Calculated properties

r2SCAN+rVV10 run on MnSe (manganese monoselenide) in P3̄m1, trigonal, (0001) biaxial strain, ε = -1% finished: net spin moment = 0.00 μB/atom
DFT-HSE06 run on BaLaMn2S5 in P4/mmm, +0.75% biaxial strain in the (001) plane finished: max. atomic spin moment ms = 4.183 Bohr magnetons
SevenNet-l3i5 (machine-learned potential) run on PdAg₂F₃Br in Amm2, orthorhombic finished: cell volume per atom = 18.8 Å3/atom
WC run on RuZrTi₂N₄ in P6̄m2, hexagonal (remark: doubtful: it includes the strain energy of another functional's geometry) finished: ΔHf = -0.97 eV per atom
DFT-HSE06 run on TaNaS₃ in Pnma, orthorhombic, at 3 gigapascals finished: calculated direct band gap = 0.303 eV
SevenNet-0 (machine-learned potential) run on Cu₃AlTi in R3̄m, rhombohedral, ordered, space group R3̄m, 57% unlike pairs finished: shear modulus (VRH average) = 20.05 GPa, Hill Young's modulus EH = 57.46 GPa, highest Γ-point phonon frequency of the simulation cell = 294.2 cm⁻¹, νH = 0.433, longitudinal wave velocity of the polycrystalline aggregate = 5.039 km/s, polycrystalline shear wave velocity = 1.737 km/s
DFT-PBEsol run on Pd2Bi in Cmc21 finished: DOS within ~0.4 eV of EF = 0.361 states/eV per atom, shear modulus (VRH average) = 30.22 GPa, Hill Young's modulus EH = 84.02 GPa, νH = 0.390, longitudinal wave velocity of the polycrystalline aggregate = 3.642 km/s, polycrystalline shear wave velocity = 1.547 km/s
DFT-PBEsol run on CuSiSbS in R3m (remark: without LO-TO splitting) finished: highest phonon wavenumber at q = 0 (without LO–TO splitting) = 528 cm⁻¹
DFT-PBEsol run on HgAgF₅ in C2/m, monoclinic, using the CuHgF₅ cell parameters finished: DOS within ~0.2 eV of EF = 0.514 states/eV per atom
DFT-r2SCAN run on Ta₂Se₃ in P2₁/m, monoclinic, (001) biaxial strain, ε = -1.5% finished: lattice constant a = 6.512 Å, b lattice parameter = 3.374 Å, unit cell dimension c = 9.341 Å, density = 9.976 g/cc, mean distance to the closest neighbouring atom = 2.570 Å, minimum first-shell coordination distance d_min of Se = 2.508 Å [experiment: Ta2Se3 (P21/m): a = 6.495, b = 3.408, c = 9.206 Å (cell quoted from ICSD 42982, on the paper's own axes); unstrained Ta2Se3 (Mo2S3 type, P21/m): density 10.04 g/cm³ (X-ray density, X-ray diffraction)]
DFT-r2SCAN run on Ag₃Cs₃As₂ in R3̄m, rhombohedral finished: cell volume per atom = 33.4 Å3/atom
DFT-PBEsol run on CsVCl₃ (cesium trichlorovanadate(II)) in P6₃/mmc, hexagonal, (0001) biaxial strain, ε = +1% (remark: doubtful: the run may have ended in a false, metastable or unconverged electronic or spin state) finished: cell volume per atom = 25.9 Å3/atom [experiment: unstrained CsVCl3 (P63/mmc): volume 27.28 Å³/atom (diffraction)]
DFT-PBEsol run on NbBaP₂O₈ in P3̄m1, trigonal, strained +1.12% in shear between [0001] and [11̄00] (remark: doubtful: a missing or small moment may come from starting with too little spin, or none) finished: calculated VBM–CBM gap = 0.00 eV
r2SCAN+rVV10 run on CoTaSc₂ in Imm2, orthorhombic, +2% biaxial strain parallel to (010), zero out-of-plane strain finished: DOS within ~0.2 eV of EF = 0.714 states/eV per atom, mean magnitude of the group velocity on the Fermi surface = 3.067 10⁵ m/s, strain energy = 11.38 meV per atom, mean in-plane stress (negative in compression) = 4.952 GPa
AFQMC run on CaAl₂S₄ (calcium thioaluminate) in I4/m, tetragonal finished: cohesive energy of the solid = 4.608 eV per atom
DFT-PBEsol run on MnFe in R-3m finished: net spin moment = 0.08 μB/atom
DFT-r2SCAN run on IrGa in P63/mmc finished: calculated VBM–CBM gap = 0.00 eV
DFT-HSE06 run on Hf3SnO8 in R-3m finished: calculated VBM–CBM gap = 4.29 eV
HSEsol run on NiPtRu₄ in Pm, monoclinic finished: DOS within ~0.4 eV of EF = 0.799 states/eV per atom
MACE-MPA-0 (machine-learned potential) run on Zr4AgC2Bi in P-6m2 finished: B0 = 118 GPa
WC run on CrMoV₂N₄ in P6̄m2, hexagonal finished: DOS within ~0.2 eV of EF = 0.497 states/eV per atom
rVV10 run on C₁₂H₈O₂S in C2/c, monoclinic, at 0.5 gigapascals finished: hole eff. mass (directional harmonic avg.) = 2.706 m0
DD-r2SCANH run on Au₄KRbCs₆P₄ in Cm, monoclinic finished: calculated VBM–CBM gap = 1.62 eV
DFT-r2SCAN run on Li2MgCdSb2 in P-4m2, on the lattice of Li2MgCdBi2 finished: B0 = 30 GPa
AM05 run on CrSi (chromium monosilicide) in P2₁3, cubic finished: calculated VBM–CBM gap = 0.00 eV [experiment: band gap 0 eV (metallic, no gap)]
PBEsol+SOC run on V₆ON₅ in I4/mmm, tetragonal, using the Nb₆ON₅ cell parameters finished: net spin moment = 0.14 μB/atom
MS0 run on Ni₂Ge (dinickel germanide) in P4/nmm, tetragonal, +2% biaxial strain parallel to (001), zero out-of-plane strain finished: calculated VBM–CBM gap = 0.00 eV
DFT-r2SCAN run on AuBaO₂ in Cmmm, orthorhombic finished: B0 = 86 GPa
DFT-PBEsol run on wolframite-type indium orthoniobate, (001) biaxial strain, ε = -1% finished: CBM effective mass = 1.13 m0
r2SCAN+rVV10 run on Ge₂ZnO₃ in P2₁/m, monoclinic, using the Sn₂ZnO₃ cell parameters finished: CBM effective mass = 0.78 m0
DFT-HSE06 run on LiBSe₂ in I4̄2d, tetragonal, -1.5% strain along [001], no Poisson relaxation finished: energy at which optical absorption first reaches 10 per micrometre = 4.773 eV, 589 nm reflectivity = 17.82 %, n at 589 nm = 2.461, k (589 nm) = 0.000, n at 193 nm = 3.156, k (193 nm) = 1.793
WC run on AuNb₂ in I4/mcm, tetragonal finished: 589 nm reflectivity = 58.99 %, n at 589 nm = 3.249, k (589 nm) = 3.693, n at 193 nm = 1.755, k (193 nm) = 1.729